PtAu8 [I4/mmm]; PBEsol; lowest optical phonon frequency at Γ (imaginary shown as negative) 73.46 cm^-1
Ca2NiCuSn4 [Amm2], (010) surface, 10.9 Å film; r2SCAN+rVV10; E_vac − EF 3.90 eV
(101)-oriented Li6S2Se surface [I4/mmm, no. 139], 15.8 Å film; r2SCAN; electron affinity 1.47 eV
AgNCO [Cmcm], Cr substituting for Ag, 25% Cr; DD-r2SCANH (remark: doubtful: the moment doesn't fit the electron count, so bands are partly filled on this k-mesh); calculated widest DOS gap near the Fermi level EF 1.817 eV; calculated HOMO-LUMO energy gap ΔEHL 0.000 eV; net spin magnetization integrated over the cell 3.833 μ_B; maximum site-projected spin moment 3.380 μ_B; vs expt.: undoped AgNCO (Cmcm): optical gap 4.0 eV (optical)
(11-20)-oriented CCr2Ga surface [R-3m, no. 166], 4.3 Å film; PBEsol; net magnetic moment μ 0.50 μ_B/atom
Al8CoPt2Ru5 [I4/mmm, no. 139]; PET-OMat-S (machine-learned potential); polycrystalline transverse sound velocity 3.255 km/s; elastic-constant Debye temperature TD 453.1 K
O6OsRa2Y [Fm-3m, no. 225], nitrogen-for-oxygen substitution, 1 in 18; BEEF-vdW (remark: not the ground state; doubtful); net spin magnetization integrated over the cell 0.297 μ_B; maximum site-projected spin moment 0.366 μ_B
Cu2Sn4Sr3 [C2/m, no. 12]; r2SCAN; N(E) within ~0.2 eV of EF 0.465 states/eV per atom
LaNi4Si2 [I4/mcm, no. 140]; r2SCAN; N(E) within ~0.4 eV of EF 0.617 states/eV per atom
(100)-oriented Hf2Te surface [C2/m, no. 12], 22.6 Å film; rev-vdW-DF2; N(E) within ~0.2 eV of EF 0.692 states/eV per atom
(100)-oriented In8Sn3 surface [C2/m, no. 12], 10.2 Å film; r2SCAN; N(E) within ~0.2 eV of EF 0.382 states/eV per atom
(110)-oriented ordered CdSe0.5Te0.5 surface [Pmc2_1, no. 26], 11.5 Å film; HSE06; electron affinity 4.00 eV
AsCuIn2Se2 [I-4m2, no. 119]; SOGGA; calculated HOMO-LUMO energy gap ΔEHL 0.000 eV
BGe2Hf6 [P31m, no. 157], tantalum-for-hafnium substitution (14-fold site), 1 in 18; PET-OMat-S (machine-learned potential); substitution energy 0.07 eV
HfSe10Sn4 [P-3m1, no. 164], sulfur-for-selenium substitution (site 2 of 5), 10% S; r2SCAN+D3(BJ); calculated widest DOS gap near the Fermi level EF 0.947 eV; calculated HOMO-LUMO energy gap ΔEHL 0.947 eV
CuSbYb [P6_3/mmc, no. 194], neutral ytterbium monovacancy, 24-atom cell; HSE06 (remark: doubtful); N(E) within ~0.4 eV of EF 0.456 states/eV per atom